Simulation summary

GGA-PBE gives MoIrO4 (space group No. 65) (remark: not the ground state) a volume of 11 Å³/atom.
GGA-PBEsol predicts that CrHf4NbN6 (space group P-3m1) (+2.4% uniaxial strain along [0001], other dimensions held) has a density of states within about 0.4 eV of the Fermi level of 0.324 states/eV per atom, a spin polarisation near the Fermi level of -5.82 %, a largest spin moment on one atom of 1.997 μB and a uniaxial stress, positive in tension of 9.399 GPa.
revTPSS gives ordered In0.4Al0.6P0.4As0.6 (space group No. 44) (remark: doubtful) a mean electron mass of 0.13 m_e.
GFN1-xTB (tight binding) gives wurtzite copper monochloride (space group No. 186) (+1.5% biaxial strain parallel to (0001)) a volume of 21 Å³/atom. Experimentally, unstrained CuCl (P63mc) has a volume of 21.25 Å³/atom (diffraction).
GGA-PBE predicts that a freestanding sheet of Cd2PCl (+0.8% in-plane uniaxial strain perpendicular to the shortest lattice vector) has an energy relative to the unstrained cell of 0.110 meV/atom and a uniaxial stress, positive in tension of 0.178 N/m.
GGA-PBEsol gives La2CoVO6 (space group P4/mmm) an energy of formation of -2.7 eV/atom.
GGA-PBE gives Pb3S2Se (space group No. 164) a shear modulus (Hill average) of 29.64 GPa, a Young's modulus (Hill average) of 74.68 GPa, an elastic constant C11 of 88.64 GPa, an elastic constant C12 of 27.06 GPa and an elastic constant C13 of 39.32 GPa.
GGA-PBEsol gives mercury(II) sulfide (space group No. 186) (remark: doubtful) an energy of formation of -0.2 eV/atom. In experiments on HgS (P3121), the formation enthalpy is -58.2 kJ/mol (298 K, red form).
PBE+D3(BJ) predicts that SnZnO2 (space group No. 99) has a computed band gap of 1.5 eV.
GGA-PBEsol predicts that MgHgSe2 (space group Pm) (-0.5% biaxial strain in the (001) plane) has a lattice constant a of 5.967 Å, a lattice constant b of 4.278 Å, a lattice constant c of 12.87 Å, a density of 5.806 g/cm³, a mean distance to the nearest neighbour of 2.588 Å and a shortest distance from Mg to its first shell of neighbours of 2.565 Å.
GGA-PBE gives MnCu3Sb2 (space group No. 99) a net moment of 0.6 μB/atom.
GGA-PBEsol predicts that VTaSe5 (space group No. 107) has a density of states within about 0.2 eV of the Fermi level of 0.660 states/eV per atom and a spin polarisation near the Fermi level of 4.49 %.
r2SCAN+D3(BJ) gives ordered NbMoSe2.5Te1.5 (space group No. 6) a volume of 23 Å³/atom.
GGA-PBE gives BaSrNb2O6 (space group P4/mmm) a volume of 14 Å³/atom.
GGA-PBEsol predicts that AlIn5P6 (space group No. 115) has a transverse speed of sound in a polycrystal of 2.769 km/s and an elastic Debye temperature of 316.7 K.
GGA-PBE gives HgCd2S3 (space group No. 44) (-2.25% biaxial strain parallel to (001)) a lowest optical phonon at the zone centre (negative if imaginary) of 25.60 cm⁻¹.